DFT results

Li2CuTaSe4 (P-42m), temperature: 300
functional: Boltzmann equation in PET-MAD, on a structure that the potential relaxed and DFT didn't
average lattice thermal conductivity at room temperature from the Boltzmann transport equation with a machine-learned potential: 3.83 W/(m·K)
phonon thermal conductivity in the direction of highest conductivity at room temperature from Boltzmann transport calculations with an ML potential: 7.27 W/(m·K)
smallest principal value of the MLIP-based BTE lattice thermal conductivity tensor at room temperature: 2.11 W/(m·K)
lattice thermal conductivity anisotropy ratio κ_max/κ_min at room temperature (BTE, machine-learned potential): 3.44
mean phonon thermal conductivity κph at room temperature for isotopically pure material (Boltzmann transport, machine-learned force field): 3.90 W/(m·K)
mean relative phonon linewidth at room temperature (BTE, machine-learning potential): 2.58 %

Bi6TeO12 (R-3), temperature: 300
functional: Boltzmann equation in PET-MAD, on a structure that the potential relaxed and DFT didn't
average lattice thermal conductivity at room temperature from the Boltzmann transport equation with a machine-learned potential: 2.08 W/(m·K)
phonon thermal conductivity in the direction of highest conductivity at room temperature from Boltzmann transport calculations with an ML potential: 3.14 W/(m·K)
mean phonon thermal conductivity κph at room temperature for isotopically pure material (Boltzmann transport, machine-learned force field): 2.08 W/(m·K)
mean relative phonon linewidth at room temperature (BTE, machine-learning potential): 3.70 %
κC/(κP + κC) at room temperature (phonon BTE, ML potential): 18.00 %
relative contribution of four-phonon processes to the scattering of heat-carrying modes at room temperature, from the Boltzmann transport equation with a machine-learned potential: 8.0 %

Y3LaBaSi3O13 (P6_3), temperature: 300
functional: Boltzmann equation in PET-MAD, on a structure that the potential relaxed and DFT didn't
average lattice thermal conductivity at room temperature from the Boltzmann transport equation with a machine-learned potential: 1.76 W/(m·K)
phonon thermal conductivity in the direction of highest conductivity at room temperature from Boltzmann transport calculations with an ML potential: 2.16 W/(m·K)
smallest principal value of the MLIP-based BTE lattice thermal conductivity tensor at room temperature: 1.57 W/(m·K)
lattice thermal conductivity anisotropy ratio κ_max/κ_min at room temperature (BTE, machine-learned potential): 1.38
mean phonon thermal conductivity κph at room temperature for isotopically pure material (Boltzmann transport, machine-learned force field): 1.77 W/(m·K)
mean relative phonon linewidth at room temperature (BTE, machine-learning potential): 2.51 %

CrMg7S8 (I4/mmm), temperature: 300
functional: Boltzmann equation in PET-OMat, on a structure that the potential relaxed and DFT didn't
remark: without scattering by spins
average lattice thermal conductivity at room temperature from the Boltzmann transport equation with a machine-learned potential: 6.53 W/(m·K)
phonon thermal conductivity in the direction of highest conductivity at room temperature from Boltzmann transport calculations with an ML potential: 6.59 W/(m·K)
smallest principal value of the MLIP-based BTE lattice thermal conductivity tensor at room temperature: 6.51 W/(m·K)
lattice thermal conductivity anisotropy ratio κ_max/κ_min at room temperature (BTE, machine-learned potential): 1.01
mean phonon thermal conductivity κph at room temperature for isotopically pure material (Boltzmann transport, machine-learned force field): 6.62 W/(m·K)
a-axis lattice thermal conductivity at room temperature (BTE, machine-learned potential): 6.51 W/(m·K)

Cs2Mg8Te9 (Pm-3m), temperature: 300
functional: Boltzmann equation in PET-MAD, on a structure that the potential relaxed and DFT didn't
average lattice thermal conductivity at room temperature from the Boltzmann transport equation with a machine-learned potential: 0.76 W/(m·K)
phonon thermal conductivity in the direction of highest conductivity at room temperature from Boltzmann transport calculations with an ML potential: 0.76 W/(m·K)
smallest principal value of the MLIP-based BTE lattice thermal conductivity tensor at room temperature: 0.76 W/(m·K)
lattice thermal conductivity anisotropy ratio κ_max/κ_min at room temperature (BTE, machine-learned potential): 1.00
mean phonon thermal conductivity κph at room temperature for isotopically pure material (Boltzmann transport, machine-learned force field): 0.76 W/(m·K)
mean relative phonon linewidth at room temperature (BTE, machine-learning potential): 2.02 %

ScKO2 (R-3m), temperature: 300
functional: Boltzmann equation in PET-MAD, on a structure that the potential relaxed and DFT didn't
average lattice thermal conductivity at room temperature from the Boltzmann transport equation with a machine-learned potential: 9.24 W/(m·K)
phonon thermal conductivity in the direction of highest conductivity at room temperature from Boltzmann transport calculations with an ML potential: 10.29 W/(m·K)
smallest principal value of the MLIP-based BTE lattice thermal conductivity tensor at room temperature: 7.14 W/(m·K)
lattice thermal conductivity anisotropy ratio κ_max/κ_min at room temperature (BTE, machine-learned potential): 1.44
mean phonon thermal conductivity κph at room temperature for isotopically pure material (Boltzmann transport, machine-learned force field): 9.30 W/(m·K)
mean relative phonon linewidth at room temperature (BTE, machine-learning potential): 2.25 %

Bi4AlGaCs4 (Pnma), temperature: 300
functional: Boltzmann equation in PET-MAD, on a structure that the potential relaxed and DFT didn't
average lattice thermal conductivity at room temperature from the Boltzmann transport equation with a machine-learned potential: 0.21 W/(m·K)
phonon thermal conductivity in the direction of highest conductivity at room temperature from Boltzmann transport calculations with an ML potential: 0.24 W/(m·K)
smallest principal value of the MLIP-based BTE lattice thermal conductivity tensor at room temperature: 0.19 W/(m·K)
lattice thermal conductivity anisotropy ratio κ_max/κ_min at room temperature (BTE, machine-learned potential): 1.25
mean phonon thermal conductivity κph at room temperature for isotopically pure material (Boltzmann transport, machine-learned force field): 0.22 W/(m·K)
mean relative phonon linewidth at room temperature (BTE, machine-learning potential): 4.31 %

PdSeS (Pca2_1), temperature: 300
functional: Boltzmann equation in PET-MAD, on a structure that the potential relaxed and DFT didn't
average lattice thermal conductivity at room temperature from the Boltzmann transport equation with a machine-learned potential: 6.38 W/(m·K)
phonon thermal conductivity in the direction of highest conductivity at room temperature from Boltzmann transport calculations with an ML potential: 9.99 W/(m·K)
smallest principal value of the MLIP-based BTE lattice thermal conductivity tensor at room temperature: 0.41 W/(m·K)
lattice thermal conductivity anisotropy ratio κ_max/κ_min at room temperature (BTE, machine-learned potential): 24.55
mean phonon thermal conductivity κph at room temperature for isotopically pure material (Boltzmann transport, machine-learned force field): 6.57 W/(m·K)
mean relative phonon linewidth at room temperature (BTE, machine-learning potential): 0.93 %

VAsO5 (vanadium(V) oxide arsenate) (P4/n), temperature: 300
functional: Boltzmann equation in PET-MAD, on a structure that the potential relaxed and DFT didn't
average lattice thermal conductivity at room temperature from the Boltzmann transport equation with a machine-learned potential: 7.27 W/(m·K)
phonon thermal conductivity in the direction of highest conductivity at room temperature from Boltzmann transport calculations with an ML potential: 10.02 W/(m·K)
smallest principal value of the MLIP-based BTE lattice thermal conductivity tensor at room temperature: 1.77 W/(m·K)
lattice thermal conductivity anisotropy ratio κ_max/κ_min at room temperature (BTE, machine-learned potential): 5.68
mean phonon thermal conductivity κph at room temperature for isotopically pure material (Boltzmann transport, machine-learned force field): 7.28 W/(m·K)
mean relative phonon linewidth at room temperature (BTE, machine-learning potential): 1.81 %

NiTeO3 (Pnma), temperature: 300
functional: Boltzmann equation in PET-OMat, on a structure that the potential relaxed and DFT didn't
average lattice thermal conductivity at room temperature from the Boltzmann transport equation with a machine-learned potential: 3.47 W/(m·K)
phonon thermal conductivity in the direction of highest conductivity at room temperature from Boltzmann transport calculations with an ML potential: 3.70 W/(m·K)
smallest principal value of the MLIP-based BTE lattice thermal conductivity tensor at room temperature: 3.14 W/(m·K)
lattice thermal conductivity anisotropy ratio κ_max/κ_min at room temperature (BTE, machine-learned potential): 1.18
mean phonon thermal conductivity κph at room temperature for isotopically pure material (Boltzmann transport, machine-learned force field): 3.50 W/(m·K)
mean relative phonon linewidth at room temperature (BTE, machine-learning potential): 2.97 %

Al3AsTe3 (Amm2), temperature: 300
functional: Boltzmann equation in PET-MAD, on a structure that the potential relaxed and DFT didn't
average lattice thermal conductivity at room temperature from the Boltzmann transport equation with a machine-learned potential: 4.36 W/(m·K)
phonon thermal conductivity in the direction of highest conductivity at room temperature from Boltzmann transport calculations with an ML potential: 7.48 W/(m·K)
smallest principal value of the MLIP-based BTE lattice thermal conductivity tensor at room temperature: 2.34 W/(m·K)
lattice thermal conductivity anisotropy ratio κ_max/κ_min at room temperature (BTE, machine-learned potential): 3.20
mean phonon thermal conductivity κph at room temperature for isotopically pure material (Boltzmann transport, machine-learned force field): 4.46 W/(m·K)
mean relative phonon linewidth at room temperature (BTE, machine-learning potential): 1.00 %

V2CaO5 (Pmmn), temperature: 300
functional: Boltzmann equation in PET-OMat, on a structure that the potential relaxed and DFT didn't
average lattice thermal conductivity at room temperature from the Boltzmann transport equation with a machine-learned potential: 3.90 W/(m·K)
phonon thermal conductivity in the direction of highest conductivity at room temperature from Boltzmann transport calculations with an ML potential: 4.94 W/(m·K)
smallest principal value of the MLIP-based BTE lattice thermal conductivity tensor at room temperature: 2.69 W/(m·K)
lattice thermal conductivity anisotropy ratio κ_max/κ_min at room temperature (BTE, machine-learned potential): 1.84
mean phonon thermal conductivity κph at room temperature for isotopically pure material (Boltzmann transport, machine-learned force field): 3.92 W/(m·K)
mean relative phonon linewidth at room temperature (BTE, machine-learning potential): 2.40 %

ZnO (zinc monoxide) (F-43m), temperature: 300
functional: Boltzmann equation in PET-MAD, on a structure that the potential relaxed and DFT didn't
average lattice thermal conductivity at room temperature from the Boltzmann transport equation with a machine-learned potential: 65.09 W/(m·K)
phonon thermal conductivity in the direction of highest conductivity at room temperature from Boltzmann transport calculations with an ML potential: 65.09 W/(m·K)
smallest principal value of the MLIP-based BTE lattice thermal conductivity tensor at room temperature: 65.09 W/(m·K)
lattice thermal conductivity anisotropy ratio κ_max/κ_min at room temperature (BTE, machine-learned potential): 1.00
mean phonon thermal conductivity κph at room temperature for isotopically pure material (Boltzmann transport, machine-learned force field): 73.35 W/(m·K)
mean relative phonon linewidth at room temperature (BTE, machine-learning potential): 0.63 %
observed: ZnO (P63mc): thermal conductivity = 54 W/(m K) (300 K, handbook value)

TaNaTe2 (P6_3/mmc), temperature: 300
functional: Boltzmann equation in PET-MAD, on a structure that the potential relaxed and DFT didn't
average lattice thermal conductivity at room temperature from the Boltzmann transport equation with a machine-learned potential: 4.39 W/(m·K)
phonon thermal conductivity in the direction of highest conductivity at room temperature from Boltzmann transport calculations with an ML potential: 5.66 W/(m·K)
smallest principal value of the MLIP-based BTE lattice thermal conductivity tensor at room temperature: 1.85 W/(m·K)
lattice thermal conductivity anisotropy ratio κ_max/κ_min at room temperature (BTE, machine-learned potential): 3.07
mean phonon thermal conductivity κph at room temperature for isotopically pure material (Boltzmann transport, machine-learned force field): 4.43 W/(m·K)
mean relative phonon linewidth at room temperature (BTE, machine-learning potential): 1.50 %

MgCu2O3 (Pmmn), temperature: 300
functional: Boltzmann equation in PET-MAD, on a structure that the potential relaxed and DFT didn't
average lattice thermal conductivity at room temperature from the Boltzmann transport equation with a machine-learned potential: 13.91 W/(m·K)
phonon thermal conductivity in the direction of highest conductivity at room temperature from Boltzmann transport calculations with an ML potential: 19.67 W/(m·K)
smallest principal value of the MLIP-based BTE lattice thermal conductivity tensor at room temperature: 10.73 W/(m·K)
lattice thermal conductivity anisotropy ratio κ_max/κ_min at room temperature (BTE, machine-learned potential): 1.83
mean phonon thermal conductivity κph at room temperature for isotopically pure material (Boltzmann transport, machine-learned force field): 14.16 W/(m·K)
mean relative phonon linewidth at room temperature (BTE, machine-learning potential): 2.20 %

In2Si2O7 (indium pyrosilicate) (Fd-3m), temperature: 300
functional: Boltzmann equation in PET-MAD, on a structure that the potential relaxed and DFT didn't
average lattice thermal conductivity at room temperature from the Boltzmann transport equation with a machine-learned potential: 3.94 W/(m·K)
phonon thermal conductivity in the direction of highest conductivity at room temperature from Boltzmann transport calculations with an ML potential: 3.94 W/(m·K)
smallest principal value of the MLIP-based BTE lattice thermal conductivity tensor at room temperature: 3.94 W/(m·K)
lattice thermal conductivity anisotropy ratio κ_max/κ_min at room temperature (BTE, machine-learned potential): 1.00
mean phonon thermal conductivity κph at room temperature for isotopically pure material (Boltzmann transport, machine-learned force field): 3.95 W/(m·K)
mean relative phonon linewidth at room temperature (BTE, machine-learning potential): 3.24 %